Tl2PbI3Cl (space group Cm) by HSE06 hybrid DFT => mean electron mass 0.50 m_e
iron monoaluminide (space group Imma, no. 74) by PET-OMat-S (machine-learned potential) => volume 12.5 Å³/atom; vs lab value: FeAl (Pm-3m): volume = 12.32 Å³/atom (diffraction)
Y2AgHgGa4Al2 (space group C222, no. 21) by HSE12 => volume 19.5 Å³/atom
PtIn2 (space group Fm-3m) by LAK => volume 23.2 Å³/atom; vs lab value: volume = 21.48 Å³/atom (diffraction)
HfGaSe (space group P4/nmm) by HSE06 hybrid DFT => density of states within about 0.2 eV of the Fermi level 0.301 states/eV per atom, elastic constant C11 143.5 GPa, elastic constant C12 155.1 GPa, elastic constant C13 57.16 GPa, elastic constant C33 223.0 GPa, elastic constant C44 77.77 GPa
ordered Cs2Sr2As0.5P0.5Bi (space group I4mm, no. 107) by vdW-DF3-opt1 => energy of formation -0.82 eV/atom
Cs2NaTlF6 (space group Fm-3m, no. 225) by GAM => static permittivity 8.2
Mg2Zn3CdS2Se4 (space group P1, no. 1) by r2SCAN meta-GGA (remark: without LO-TO splitting) => top optical phonon 350 cm-1
Pb3SeTe2 (space group C2/c, no. 15) by r2SCAN meta-GGA => energy of formation -0.55 eV/atom
Sc2NiBi (space group Amm2, no. 38) by r2SCAN meta-GGA => volume 21.1 Å³/atom
CsRbCa2P2 (space group P4mm) by TPSS => energy of formation -0.86 eV/atom
CaZr2TeO8 (space group Cmmm, no. 65) by HSE06 hybrid DFT (remark: without LO-TO splitting) => top optical phonon 811 cm-1
Ta4NiIr7 (space group C2/m, no. 12), biaxially strained by +2% in the (001) plane by PET-OMat-S (machine-learned potential) => energy relative to the unstrained cell 17.15 meV/atom, mean in-plane stress, positive in tension 8.512 GPa
CH3Cl (space group Cmc21, no. 36), 3 GPa by optB88-vdW => lowest optical phonon at the zone centre (negative if imaginary) 112.9 cm⁻¹
YCoBN (space group P4/nmm) by MACE-MPA-0 (machine-learned potential) => lowest optical phonon at the zone centre (negative if imaginary) 143.7 cm⁻¹
SnSi2Ge3 (space group Imm2, no. 44) by r2SCAN meta-GGA => volume 23.5 Å³/atom
ZrSSe (space group R-3m, no. 166) by rVV10 (remark: without LO-TO splitting) => top optical phonon 311 cm-1
Ba2PtSe (space group R-3m, no. 166) by PET-OMat-S+D3(BJ) (machine-learned potential) => shear modulus (Hill average) 19.48 GPa, Young's modulus (Hill average) 50.23 GPa, elastic constant C11 63.95 GPa, elastic constant C12 22.46 GPa, elastic constant C13 31.70 GPa, elastic constant C33 57.92 GPa
Cs2PtP2 (space group Cmcm, no. 63) by DFT (PBEsol) => volume 30.9 Å³/atom
HfZrZnGa (space group F222, no. 22) by SOGGA => volume 17.6 Å³/atom
MnFeCoSn (space group Pmmm, no. 47) by DFT (PBEsol) => volume 13.2 Å³/atom
Cs2SrZn2Se4 (space group C2/m, no. 12) by PET-OMAD-S+D3(BJ) (machine-learned potential) => volume 28.2 Å³/atom
Cs2CdSeS (space group Ima2) by DFT (PBEsol) => mean electronic relative permittivity 4.367, long-wavelength refractive index (mean over directions) 2.090
MgAs2O6 (space group P-31m, no. 162) by TPSS => volume 10.3 Å³/atom
La2GaCu3O6 (space group C2/m, no. 12) by vdW-DF-cx => volume 15.6 Å³/atom
MgZnSSe (space group Pmm2), +2% biaxial strain in the (001) plane, other dimensions held by r2SCAN meta-GGA => mean distance to the nearest neighbour 2.445 Å, shortest distance from Zn to its first shell of neighbours 2.409 Å, longest distance from Zn to its first shell of neighbours 2.484 Å
BeZn3Te4 (space group P-4m2) by DD-RSH-CAM+SOC => calculated band gap 2.65 eV
MgBe3S2Te2 (space group R3m, no. 160) by DFT (PBEsol) => mean electron mass 0.38 m_e
LaSc4 (space group I4/mmm, no. 139), [001] axis strained uniaxially by -1.2% by AM05 => density of states within about 0.2 eV of the Fermi level 1.871 states/eV per atom
CsKBiF6 (space group P3m1, no. 156) by DFT-LDA (remark: doubtful: the average over energy may be far from the value at the Fermi level itself, and can even change the other way) => density of states within about 0.4 eV of the Fermi level 0.282 states/eV per atom
ordered Hf0.75Zr0.25 (space group P-6m2, no. 187) by r2SCAN meta-GGA => resistivity times mean free path, ρλ (in the basal plane) 14.94 10⁻¹⁶ Ω m², resistivity times mean free path, ρλ (along c) 16.55 10⁻¹⁶ Ω m²
Mg2Cu3S4Te (space group R3m) by PET-OMat-S (machine-learned potential) => volume 21.3 Å³/atom